Computed values

Task: estimate the PBE+D3(BJ) result for a sheet of ScSbSeTe2 (two layers, turned 180°, Se over Sc) (remark: doubtful).
Answer: electron affinity 5.4 eV

Q: What does r2SCAN give for SnAu₂Lu₂Ge in P3m1, no. 156 (m/n superlattice, m = 1, n = 1)?
A: The electronic density of states near the Fermi level (within about 0.4 eV) is 0.140 states/eV per atom.

Task: estimate the PBE result for Sn₂Si₂CGe₃ in Pmm2, no. 25.
Answer: atomic volume 22 Å³ per atom

Task: estimate the rev-vdW-DF2 result for a sheet of CoO2 (two layers, parallel, O over O).
Answer: electronic density of states near the Fermi level (within about 0.2 eV) 0.834 states/eV per atom, DOS spin polarization near E_F -57.55 %, maximum atom-resolved spin moment 0.646 Bohr magnetons and bilayer binding energy 0.240 J/m2

Q: What does PBE give for Ni₃Co₃MoW in P3m1, no. 156 (m/n superlattice, m = 2, n = 2)?
A: The electronic density of states near the Fermi level (within about 0.4 eV) is 0.977 states/eV per atom.

Q: What does SCAN give for α-titanium?
A: The atomic volume is 17 Å³ per atom.
When it is measured, the volume is 17.66 Å³/atom (diffraction).

Task: estimate the PBE result for Cu₂Li₄GeSb in P4̄m2, no. 115 (m/n superlattice, m = 2, n = 2).
Answer: formation enthalpy -0.4 eV atom⁻¹

Q: What does LDA give for MoNbS₄ in P6̄m2, no. 187 (remark: doubtful)?
A: The electronic density of states near the Fermi level (within about 0.4 eV) is 0.361 states/eV per atom.

Task: estimate the PBE result for PtCo in P4/nmm, no. 129 (m/n superlattice, m = 2, n = 2).
Answer: net magnetization 1.1 μB/atom
As measured, PtCo (tetragonal, P4/mmm) has a saturation moment per atom of 1.18 μB.

Task: estimate the LDA result for a 2D form of GaInS₂ (2L, parallel orientation, S eclipsing S) (remark: doubtful).
Answer: valence band maximum below the vacuum level 6.0 eV

Task: estimate the PET-OMat-S (machine-learned potential) result for LuScPBi in P2/m, no. 10 (m/n superlattice, m = 1, n = 1).
Answer: bulk elastic modulus 72 GPa

Task: estimate the PBE result for cubic BaTiO3 in Pm-3m (remark: doubtful).
Answer: directionally averaged hole effective mass (harmonic mean) 1.190 m_e

Q: What does LAK give for SnPbSSe in P4/mmm, no. 123?
A: The atomic volume is 29 Å³ per atom.

Task: estimate the rev-vdW-DF2 result for SnGeSSe in Pm.
Answer: directionally averaged hole effective mass (harmonic mean) 0.351 m_e

Q: What does PBE give for MoWTi₂Si₄ in Pmm2, no. 25?
A: The atomic volume is 15 Å³ per atom.

Task: estimate the revTPSS result for PtPdTi₂GeSi in Pmm2, no. 25 (m/n superlattice, m = 1, n = 1).
Answer: conduction-band effective mass 1.17 m_e